Calculated properties

[r2SCAN meta-GGA] PdCd₃ (Pm3̄m): density of states within about 0.2 eV of the Fermi energy = 0.294 states/eV per atom, Fermi velocity averaged over the Fermi surface = 12.76 10⁵ m/s, Hill shear modulus = 26.63 GPa, VRH-averaged elastic modulus E = 73.06 GPa, C11 = 111.3 GPa, C12 = 86.67 GPa
[DFT (PBEsol)] LiHg5O3F5 (R3m), on the lattice of LiCd5O3F5 (remark: doubtful): density of states within about 0.4 eV of the Fermi energy = 0.121 states/eV per atom
[DFT (PBEsol)] Sc₄Te (P4̄2₁c): volume per atom = 23.9 Å³/atom
[DFT (PBE)] Zn2SnGeO6 (R3): compression modulus = 179 GPa
[revTPSS] PbSnZr₂O₆ (P4/mmm) (remark: doubtful): m_e* = 0.25 mₑ
[DFT (PBE)] Sr2CdAlBi4 (I-4m2), -1.5% biaxial strain in the (001) plane: density of states within about 0.2 eV of the Fermi energy = 0.238 states/eV per atom, strain energy per atom = 3.326 meV/atom, mean biaxial stress (tension positive) = -1.112 GPa
[EAM (force field)] CuAl₂ (I4/mmm), +2.4% biaxial strain parallel to (001), zero out-of-plane strain: strain energy per atom = 18.12 meV/atom, mean biaxial stress (tension positive) = 8.624 GPa
[DFT (PBEsol)] rock salt GaN: Hill shear modulus = 153.6 GPa, VRH-averaged elastic modulus E = 377.4 GPa, C11 = 355.2 GPa, C12 = 170.1 GPa, C44 = 215.7 GPa; vs expt.: GaN (P63mc): shear modulus = 120 GPa (isotropic average), Young's modulus = 290 GPa
[PBE+D3(BJ)] TiSSe (P3m1): density of states within about 0.2 eV of the Fermi energy = 0.252 states/eV per atom, Fermi velocity averaged over the Fermi surface = 3.668 10⁵ m/s
[r²SCAN+rVV10] MgTiGeO₅ (Amm2), +2.4% isotropic strain within the (010) plane (remark: doubtful): orientationally averaged effective hole mass (harmonic average) = 2.434 mₑ
[EAM (force field)] Fe₃PdNi₂ (C2/m): compression modulus = 148 GPa
[DFT-LDA] CdF₂, two-dimensional crystal: electron affinity (EA) = 5.34 eV
[LAK] K₂BiNbO₆ (P4/mmm) (remark: doubtful): density of states within about 0.2 eV of the Fermi energy = 0.097 states/eV per atom
[r2SCAN meta-GGA] Ba2ScTaO6 (Pmm2), -3% uniaxial strain along [100] (remark: doubtful): m_e* = 0.90 mₑ
[PET-OMat-S (machine-learned potential)] NiSi (Pmmn), [100] axis strained uniaxially by -1.5%: volume per atom = 11.5 Å³/atom; vs expt.: unstrained NiSi (Pnma): volume = 12.10 Å³/atom (diffraction)
[DFT (PBEsol)] NiPtO₄, two-dimensional crystal, biaxially strained in plane by +1%: computed bandgap energy = 0.60 eV
[DFT (PBEsol)] LiLaW₂O₈ (I4̄), -3% isotropic strain within the (001) plane: lattice constant a = 5.138 Å, length of lattice vector c = 11.53 Å, volumetric mass density = 7.001 g/cc, mean NN distance = 1.899 Å, shortest W nearest-neighbour distance = 1.797 Å, longest W bond length in the first coordination shell = 1.797 Å
[PET-MAD-S 1.6 (machine-learned potential)] InGaAl₂N₄ (Pm), +1.2% isotropic strain within the (010) plane: strain energy per atom = 4.069 meV/atom, mean biaxial stress (tension positive) = 4.521 GPa
[HSE06@PBE] HfSiO₄ (F4̄3m), -2.4% biaxial strain parallel to (001), zero out-of-plane strain: computed minimum direct energy gap = 6.430 eV
[DFT (PBE)] beta-Zn2P2O7 (C2/m): volume per atom = 11.2 Å³/atom; vs expt.: Zn2P2O7 (C2/c): volume = 11.02 Å³/atom (350 K, diffraction)
[DFT-LDA] body-centered cubic Ta, external pressure of 20 GPa: volume per atom = 15.9 Å³/atom; vs expt.: Ta (Im-3m) at ambient pressure: volume = 18.06 Å³/atom (diffraction)
[DFT (PBE)] CoAgInSb (Pmn21): volume per atom = 20.4 Å³/atom
[PET-OMAD-S (machine-learned potential)] alpha-B: volume per atom = 7.2 Å³/atom; vs expt.: volume = 7.32 Å³/atom (diffraction)
[PBEsol+D3(BJ)] Sn₃Ge₃N₈ (R3), +1.6% isotropic strain within the (0001) plane (remark: doubtful: the gap is so narrow that the bands may be crossed or inverted): computed minimum direct energy gap = 0.196 eV
[AM05] TlF (Fm3̄m): volume per atom = 21.8 Å³/atom; vs expt.: TlF (Pma2): volume = 20.52 Å³/atom (diffraction)
[rigid-ion Morse (force field)] Mg4GeSiO8 (P3m1), -0.8% uniaxial strain along [0001]: volume per atom = 11.1 Å³/atom
[MACE-MPA-0 (machine-learned potential)] Sc2Ba2CuO6 (I4/mmm): formation energy per atom = -2.51 eV per atom
[DFT (PBEsol)] EuBi₃ (P4/mmm): volumetric mass density = 10.85 g/cc, mean Bi-site bond distance (CN = 12) = 3.481 Å
[DFT (PBE)] Li₂O (Pn3̄m): volume per atom = 12.1 Å³/atom; vs expt.: Li2O (Fm-3m): volume = 8.19 Å³/atom (diffraction)
[PET-OMat-S (machine-learned potential)] W₃Cr₅ (Cmm2): formation energy per atom = 0.12 eV per atom
[PW91] Ba₂La₂MnO₆ (I4/mmm) (remark: doubtful): density of states within about 0.4 eV of the Fermi energy = 0.190 states/eV per atom, spin polarization P close to the Fermi level = -25.14 %
[PET-MAD-S 1.6 (machine-learned potential)] PdPt₅Ge₃ (Amm2), external pressure of 4 GPa: volume per atom = 15.2 Å³/atom